{"compound": "tetragonal potassium magnesium hydride K₂MgH₄", "space_group": "No. 139", "system": "+2.4% biaxial strain in the (001) plane", "method": "PBE0@PBE", "calculated E_g^dir [eV]": 5.666}
{"compound": "hexagonal sodium lithium sulfide NaLiS", "space_group": "No. 194", "method": "r2SCAN", "bulk modulus B [GPa]": 34}
{"compound": "rhombohedral indium sulfide In₂S₃", "space_group": "No. 166", "expt.": "In2S3 (β, tetragonal, spinel type, I41/amd): smallest direct gap 2.03 eV", "method": "r²SCAN+D3(BJ)", "calculated E_g^dir [eV]": 1.312}
{"compound": "TaNbCo6", "space_group": "P4/mmm", "system": "+1.5% uniaxial strain along [001]", "method": "PBE", "DOS near E_F (about ±0.2 eV) [states/eV per atom]": 0.938}
{"compound": "tetragonal Ga₂PN", "space_group": "No. 115", "system": "P-4m2 order", "method": "LDA", "volume per atom [Å3/atom]": 15.2}
{"compound": "orthorhombic scandium indium aluminum nitride Sc₂In₃AlN₆", "space_group": "No. 38", "system": "+3% uniaxial strain along [010], other dimensions held", "method": "PBEsol", "average nearest-neighbor distance [angstrom]": 2.169, "minimum distance from In to its nearest neighbors [angstrom]": 2.231, "longest In–neighbour distance in the first coordination sphere [angstrom]": 2.464}
{"compound": "tetragonal cobalt nickel silicide CoNiSi₄", "space_group": "No. 123", "system": "-0.75% uniaxial strain along [100]", "method": "MACE-MPA-0 (machine-learned potential)", "volume per atom [Å3/atom]": 13.1}
{"compound": "rutile GeO₂", "space_group": "No. 136", "system": "at 12 GPa", "method": "vdW-DF-cx", "remark": "doubtful: the differences between the cells may be largely numerical noise or rounding", "wavenumber of the lowest-lying optical phonon at the Brillouin zone centre (negative if imaginary) [cm^-1]": -47.67}
{"compound": "monoclinic ordered In₀.₂₅Al₀.₇₅N", "space_group": "No. 8", "method": "r2SCAN", "remark": "doubtful: it includes the strain energy of another functional's geometry", "formation energy from the elements [eV/atom]": -1.21}
{"compound": "tetragonal ordered CaZr₀.₅Ti₀.₅O₃", "space_group": "No. 123", "method": "rigid-ion Morse (force field)", "wavenumber of the lowest-lying optical phonon at the Brillouin zone centre (negative if imaginary) [cm^-1]": -197.9}
{"compound": "Ba2MnFeO6", "space_group": "P4/mmm", "system": "-0.8% uniaxial strain along [100]", "method": "PET-OMat-S (machine-learned potential)", "E(ε) − E(0) [meV per atom]": 0.420, "uniaxial tensile stress (negative in compression) [GPa]": -1.272}
{"compound": "pyrophanite (TiMnO₃)", "method": "RPBE", "magnetic moment [Bohr magnetons per atom]": 0.00}
{"compound": "La3Fe7Si2", "space_group": "P63/mmc", "method": "PBE", "formation energy from the elements [eV/atom]": -0.16}
{"compound": "tetragonal vanadium oxide VO₂", "space_group": "No. 139", "system": "+1% biaxial strain in the (100) plane", "expt.": "unstrained VO2 (P21/c): volume 9.79 Å³/atom (diffraction)", "method": "r2SCAN", "volume per atom [Å3/atom]": 23.2}
{"compound": "tetragonal lithium nickel hydride LiNiH₂", "space_group": "No. 123", "system": "at 10 GPa", "method": "PBEsol", "DOS near E_F (about ±0.2 eV) [states/eV per atom]": 0.167, "mean carrier speed at the Fermi energy [10⁵ m/s]": 7.405}
{"compound": "HfMoSi2", "space_group": "Pmm2", "method": "SevenNet-l3i5 (machine-learned potential)", "remark": "doubtful: it relaxed to a cell whose proportions differ from the given one's by over 8%", "wavenumber of the lowest-lying optical phonon at the Brillouin zone centre (negative if imaginary) [cm^-1]": 102.5}
{"compound": "Cs2TiF6", "space_group": "P-3m1", "expt.": "a = 6.213, c = 5.004 Å (295 K, diffraction), density 4.1 g/cm³", "method": "r2SCAN", "a [angstrom]": 6.206, "c [angstrom]": 4.954, "crystal density [g/cc]": 4.298, "average nearest-neighbor distance [angstrom]": 2.163, "minimum distance from F to its nearest neighbors [angstrom]": 1.884, "longest F–neighbour distance in the first coordination sphere [angstrom]": 1.884}
{"compound": "diamond cubic Si", "expt.": "band gap 1.12 eV (adamantine, 300 K)", "method": "B3LYP", "calculated E_gap [eV]": 1.93}
{"compound": "tetragonal ordered Hf₀.₇₅Zr₀.₂₅O₂", "space_group": "No. 115", "system": "+3% biaxial strain in the (100) plane", "method": "SevenNet-0 (machine-learned potential)", "volume per atom [Å3/atom]": 11.8}
{"compound": "rhombohedral Li₄NCl", "space_group": "No. 166", "system": "-2% biaxial strain in the (0001) plane", "method": "GLLB-SC", "remark": "doubtful", "direction-averaged hole mass m_h (harmonic mean) [m_e]": 1.079}
{"compound": "trigonal AlBN₂", "space_group": "No. 156", "method": "PBE", "volume per atom [Å3/atom]": 8.4}
{"compound": "rhombohedral bismuth ruthenium iron oxide Bi₂RuFeO₆", "space_group": "No. 146", "system": "+1.6% uniaxial strain along [0001]", "method": "r2SCAN", "magnetic moment [Bohr magnetons per atom]": 0.60}
{"compound": "BN", "space_group": "P-6m2", "system": "+3% biaxial strain in the (0001) plane, other dimensions held", "expt.": "BN (hexagonal (layered), P63/mmc): smallest direct gap 6.42 eV (film, 300 K, photocurrent excitation spectroscopy)", "method": "rev-vdW-DF2", "calculated E_g^dir [eV]": 4.163}
{"compound": "cubic ScN", "system": "+1.5% uniaxial strain along [001], other dimensions held", "expt.": "ScN (Fm-3m): highest zone-centre phonon 340.7 cm⁻¹ (film, spectroscopic ellipsometry)", "method": "PBEsol", "remark": "without LO-TO splitting", "highest-frequency Γ mode without LO–TO splitting [cm^-1]": 306}